First-principles data

[DFT (PBEsol)] beta-SiC: cell parameter a = 4.357 angstrom, D_calc = 3.220 g/cc, mean nearest-neighbour (NN) spacing = 1.887 angstrom; vs lab value: a = 4.37 Å (zincblende), density 3.21 g/cm³ (3C)
[DFT (PBEsol)] MgZnSe2 (R3m): cell parameter a = 4.084 angstrom, c lattice constant = 20.14 angstrom, D_calc = 4.242 g/cc, mean nearest-neighbour (NN) spacing = 2.473 angstrom
[DFT (PBEsol)] Au, P = 12 GPa: cell parameter a = 4.004 angstrom, D_calc = 20.38 g/cc, mean nearest-neighbour (NN) spacing = 2.831 angstrom, smallest first-neighbour distance of gold = 2.831 angstrom, longest Au bond length in the first coordination shell = 2.831 angstrom, ΔV/V_0 = -5.601 %; vs lab value: Au (fcc, Fm-3m) at ambient pressure: a = 4.079 Å (298 K, X-ray diffraction); Au (native gold, Fm-3m) at ambient pressure: density 19.3 g/cm³
[DFT (PBEsol)] C15 ZrMo2 (Fd-3m): cell parameter a = 7.537 angstrom, D_calc = 8.786 g/cc, mean nearest-neighbour (NN) spacing = 2.818 angstrom; vs lab value: a = 7.589 Å (C15 Laves, polycrystal, X-ray diffraction), density 8605 kg/m³ (C15 Laves, polycrystal, theoretical density from lattice constant, XRD)
[r2SCAN meta-GGA] CaC2-I (I4/mmm), at 15 GPa: cell parameter a = 3.613 angstrom, c lattice constant = 6.171 angstrom, D_calc = 2.642 g/cc, mean nearest-neighbour (NN) spacing = 1.651 angstrom, smallest first-neighbour distance of calcium = 2.463 angstrom, longest Ca bond length in the first coordination shell = 2.630 angstrom; vs lab value: CaC2 (C11 tetragonal, I4/mmm) at ambient pressure: density 2.22 g/cm³; CaC2 (C11, CaC2 type, I4/mmm) at ambient pressure: a = 3.87, c = 6.37 Å (form stable below 480 C)
[DFT (PBEsol)] marcasite-type FeSe2 (#58), ε_biax = -2.4% in the (100) plane: cell parameter a = 4.803 angstrom, length of lattice vector b = 5.558 angstrom, c lattice constant = 3.464 angstrom, D_calc = 7.680 g/cc, mean nearest-neighbour (NN) spacing = 2.294 angstrom, smallest first-neighbour distance of iron = 2.294 angstrom; vs lab value: FeSe2 (Pnnm): a = 4.8, b = 5.782, c = 3.583 Å (diffraction, on the paper's own axes); unstrained FeSe2 (ferroselite, Pnnm): density 7.134 g/cm³ (298 K, X-ray cell volume)
[r2SCAN meta-GGA] Ge1 Si1 Sn2 (#115), ε_biax = +2.4% in the (001) plane: cell parameter a = 4.397 angstrom, c lattice constant = 5.941 angstrom, D_calc = 4.889 g/cc, mean nearest-neighbour (NN) spacing = 2.646 angstrom, smallest first-neighbour distance of silicon = 2.639 angstrom, longest Si bond length in the first coordination shell = 2.639 angstrom
[DFT (PBEsol)] Al1 B1 N2 (#156): cell parameter a = 2.850 angstrom, c lattice constant = 4.664 angstrom, D_calc = 3.330 g/cc, mean nearest-neighbour (NN) spacing = 1.641 angstrom, smallest first-neighbour distance of nitrogen = 1.518 angstrom, longest N bond length in the first coordination shell = 1.890 angstrom
[r2SCAN meta-GGA] B2 N1 P1 (#115), ε_biax = -0.5% in the (001) plane: cell parameter a = 2.889 angstrom, c lattice constant = 8.183 angstrom, D_calc = 3.237 g/cc, mean nearest-neighbour (NN) spacing = 1.746 angstrom, smallest first-neighbour distance of boron = 1.671 angstrom, longest B bond length in the first coordination shell = 1.884 angstrom
[DFT (PBEsol)] fluorite-type CoSi2 (#225), P = 8 GPa: cell parameter a = 5.246 angstrom, D_calc = 5.297 g/cc, mean nearest-neighbour (NN) spacing = 2.271 angstrom, smallest first-neighbour distance of silicon = 2.271 angstrom, longest Si bond length in the first coordination shell = 2.271 angstrom, ΔV/V_0 = -3.721 %; vs lab value: CoSi2 (cubic, Fm-3m) at ambient pressure: density 4.95 g/cm³; CoSi2 (fluorite, Fm-3m) at ambient pressure: a = 5.36 Å (298 K)
[DFT (PBEsol)] hcp Ag, +1% strain applied along the [1-100] axis: cell parameter a = 2.889 angstrom, c lattice constant = 4.673 angstrom, D_calc = 10.69 g/cc, mean nearest-neighbour (NN) spacing = 2.857 angstrom, smallest first-neighbour distance of silver = 2.857 angstrom, longest Ag bond length in the first coordination shell = 2.889 angstrom; vs lab value: unstrained Ag (P63/mmc): a = 2.93, c = 4.79 Å (diffraction); unstrained Ag (phase not stated): density 10600 kg/m³ (100 K)
[DFT (PBEsol)] Mg1 O1: cell parameter a = 4.210 angstrom, D_calc = 3.588 g/cc, mean nearest-neighbour (NN) spacing = 2.105 angstrom, smallest first-neighbour distance of oxygen = 2.105 angstrom, longest O bond length in the first coordination shell = 2.105 angstrom; vs lab value: a = 4.211 Å (NaCl type), density 3.6 g/cm³ (periclase, specific gravity)
[DFT (PBEsol)] 2H-ZnS, -3% strain applied along the [0001] axis: cell parameter a = 3.813 angstrom, c lattice constant = 6.025 angstrom, D_calc = 4.265 g/cc, mean nearest-neighbour (NN) spacing = 2.300 angstrom, smallest first-neighbour distance of sulfur = 2.300 angstrom, longest S bond length in the first coordination shell = 2.314 angstrom; vs lab value: unstrained ZnS (wurtzite 2H, P63mc): density 4.09 g/cm³ (X-ray density); unstrained ZnS (wurtzite, P63mc): a = 3.82, c = 6.26 Å (300 K)
[r2SCAN+D3(BJ)] brucite MgH2O2 (#164): cell parameter a = 3.118 angstrom, c lattice constant = 4.574 angstrom, D_calc = 2.515 g/cc, mean nearest-neighbour (NN) spacing = 1.186 angstrom, smallest first-neighbour distance of hydrogen = 0.963 angstrom, longest H bond length in the first coordination shell = 0.963 angstrom; vs lab value: a = 3.143, c = 4.766 Å, density 2.39 g/cm³ (brucite, given as specific gravity)
[DFT (PBEsol)] P1 Ta1 (#109): cell parameter a = 3.312 angstrom, c lattice constant = 11.28 angstrom, D_calc = 11.38 g/cc, mean nearest-neighbour (NN) spacing = 2.510 angstrom, average distance d_avg from Ta to the 6 nearest atoms = 2.517 angstrom; vs lab value: a = 3.317, c = 11.33 Å, density 11.15 g/cm³ (tetragonal, theoretical density)
[DFT (PBEsol)] CrB-type NiB, ε_biax = -1.2% in the (100) plane: cell parameter a = 2.935 angstrom, length of lattice vector b = 7.219 angstrom, c lattice constant = 2.933 angstrom, D_calc = 7.430 g/cc, mean nearest-neighbour (NN) spacing = 1.912 angstrom, smallest first-neighbour distance of boron = 1.770 angstrom; vs lab value: NiB (oC8, Cmcm): a = 2.93 Å (on the paper's own axes); unstrained NiB (CrB type, Cmcm): density 7.13 g/cm³
[DFT (PBEsol)] Na2 O1 (#225), P = 5 GPa: cell parameter a = 5.385 angstrom, D_calc = 2.637 g/cc, mean nearest-neighbour (NN) spacing = 2.332 angstrom, smallest first-neighbour distance of sodium = 2.332 angstrom, longest Na bond length in the first coordination shell = 2.332 angstrom, ΔV/V_0 = -8.168 %; vs lab value: Na2 O1 (Fm-3m) at ambient pressure: density 2.36 g/cm³; Na2 O1 (fluorite, Fm-3m) at ambient pressure: a = 5.55 Å (X-ray diffraction)
[r2SCAN meta-GGA] C1 N1 V1 W1 (#160): cell parameter a = 3.024 angstrom, c lattice constant = 14.80 angstrom, D_calc = 11.09 g/cc, mean nearest-neighbour (NN) spacing = 2.061 angstrom
[DFT (PBEsol)] HAlO2 (Pmn21), +1.5% biaxial strain in the (001) plane: cell parameter a = 2.879 angstrom, length of lattice vector b = 4.246 angstrom, c lattice constant = 4.670 angstrom, D_calc = 3.490 g/cc, mean nearest-neighbour (NN) spacing = 1.363 angstrom, smallest first-neighbour distance of aluminum = 1.879 angstrom; vs lab value: HAlO2 (Pmn21): a = 2.83 Å (single crystal, 295 K, single-crystal X-ray diffraction, on the paper's own axes); unstrained HAlO2 (δ, Pmn21): density 3.533 g/cm³
[DFT (PBEsol)] MgAl2O4 spinel (#227): cell parameter a = 8.106 angstrom, D_calc = 3.549 g/cc, mean nearest-neighbour (NN) spacing = 1.926 angstrom; vs lab value: a = 8.084 Å (spinel, sample treated at 2100 C), density 3.6 g/cm³
[DFT (PBEsol)] NiAs-type IrSn, ε_biax = -0.8% in the (0001) plane: cell parameter a = 3.948 angstrom, c lattice constant = 5.634 angstrom, D_calc = 13.57 g/cc, mean nearest-neighbour (NN) spacing = 2.680 angstrom, smallest first-neighbour distance of iridium = 2.680 angstrom, longest Ir bond length in the first coordination shell = 2.817 angstrom; vs lab value: unstrained IrSn (B8_1, P63/mmc): a = 3.98 Å
[DFT (PBEsol)] antifluorite Li2Se (Fm-3m): cell parameter a = 5.947 angstrom, D_calc = 2.932 g/cc, mean nearest-neighbour (NN) spacing = 2.575 angstrom, average distance d_avg from Se to the 8 nearest atoms = 2.575 angstrom; vs lab value: a = 6.005 Å (antifluorite), density 2.83 g/cm³ (fluorite, X-ray)
[DFT (PBEsol)] delafossite CuAlO2 (R-3m), at 6 GPa: cell parameter a = 2.812 angstrom, c lattice constant = 16.84 angstrom, D_calc = 5.293 g/cc, mean nearest-neighbour (NN) spacing = 1.853 angstrom, smallest first-neighbour distance of copper = 1.841 angstrom, longest Cu bond length in the first coordination shell = 1.841 angstrom; vs lab value: CuAlO2 (rhombohedral, R-3m) at ambient pressure: a = 2.864, c = 16.95 Å, density 5.104 g/cm³ (X-ray)
[DFT (PBEsol)] CsCl-type CoAl: cell parameter a = 2.823 angstrom, D_calc = 6.345 g/cc, mean nearest-neighbour (NN) spacing = 2.444 angstrom, smallest first-neighbour distance of cobalt = 2.444 angstrom, longest Co bond length in the first coordination shell = 2.444 angstrom; vs lab value: a = 2.87 Å (β, cP2), density 6.14 g/cm³ (B2, from lattice parameters)
[DFT (PBEsol)] bcc Na, relaxed from bcc (remark: doubtful): cell parameter a = 4.140 angstrom, mean nearest-neighbour (NN) spacing = 3.586 angstrom, d_min(Na–any atom) = 3.586 angstrom; vs lab value: a = 4.225 Å (bcc, at low temperature)
[DFT (PBEsol)] Ca2 N2 Zn1 (#139), P = 16 GPa: cell parameter a = 3.367 angstrom, c lattice constant = 12.01 angstrom, D_calc = 4.233 g/cc, mean nearest-neighbour (NN) spacing = 1.986 angstrom, smallest first-neighbour distance of calcium = 2.295 angstrom, longest Ca bond length in the first coordination shell = 2.385 angstrom; vs lab value: Ca2 N2 Zn1 (I4/mmm) at ambient pressure: a = 3.583, c = 12.658 Å
[DFT (PBEsol)] Li2 Na1 Sb1 (#225), P = 2.5 GPa: cell parameter a = 6.620 angstrom, D_calc = 3.631 g/cc, mean nearest-neighbour (NN) spacing = 2.867 angstrom, smallest first-neighbour distance of antimony = 2.867 angstrom, longest Sb bond length in the first coordination shell = 2.867 angstrom, ΔV/V_0 = -6.773 %
[DFT (PBEsol)] C1 Y2 (#166), P = 1.5 GPa: cell parameter a = 3.541 angstrom, c lattice constant = 18.06 angstrom, D_calc = 4.822 g/cc, mean nearest-neighbour (NN) spacing = 2.442 angstrom, smallest first-neighbour distance of carbon = 2.442 angstrom, longest C bond length in the first coordination shell = 2.442 angstrom; vs lab value: C1 Y2 (R-3m) at ambient pressure: a = 3.625, c = 17.964 Å (diffraction)
[DFT (PBEsol)] Pt1 S1 (#131): cell parameter a = 3.473 angstrom, c lattice constant = 6.066 angstrom, D_calc = 10.31 g/cc, mean nearest-neighbour (NN) spacing = 2.305 angstrom, smallest first-neighbour distance of platinum = 2.305 angstrom, longest Pt bond length in the first coordination shell = 2.305 angstrom; vs lab value: a = 3.47, c = 6.1 Å (cooperite), density 10.04 g/cm³ (300 K)
[DFT (PBEsol)] In1 P1, P = 2 GPa: cell parameter a = 5.827 angstrom, D_calc = 4.896 g/cc, mean nearest-neighbour (NN) spacing = 2.523 angstrom, smallest first-neighbour distance of phosphorus = 2.523 angstrom, longest P bond length in the first coordination shell = 2.523 angstrom, ΔV/V_0 = -2.768 %; vs lab value: In1 P1 (F-43m) at ambient pressure: density 4.81 g/cm³; In1 P1 (zincblende, F-43m) at ambient pressure: a = 5.869 Å (300 K)
[DFT (PBEsol)] half-Heusler YNiBi (#216): cell parameter a = 6.390 angstrom, D_calc = 9.078 g/cc, mean nearest-neighbour (NN) spacing = 2.767 angstrom; vs lab value: a = 6.41 Å (half-Heusler (MgAgAs type), single crystal, X-ray diffraction)
[DFT (PBEsol)] nickeline (NiAs): cell parameter a = 3.601 angstrom, c lattice constant = 4.946 angstrom, D_calc = 7.989 g/cc, mean nearest-neighbour (NN) spacing = 2.419 angstrom; vs lab value: a = 3.618, c = 5.034 Å (niccolite, 298 K, X-ray diffraction), density 7.78 g/cm³ (nickeline, specific gravity)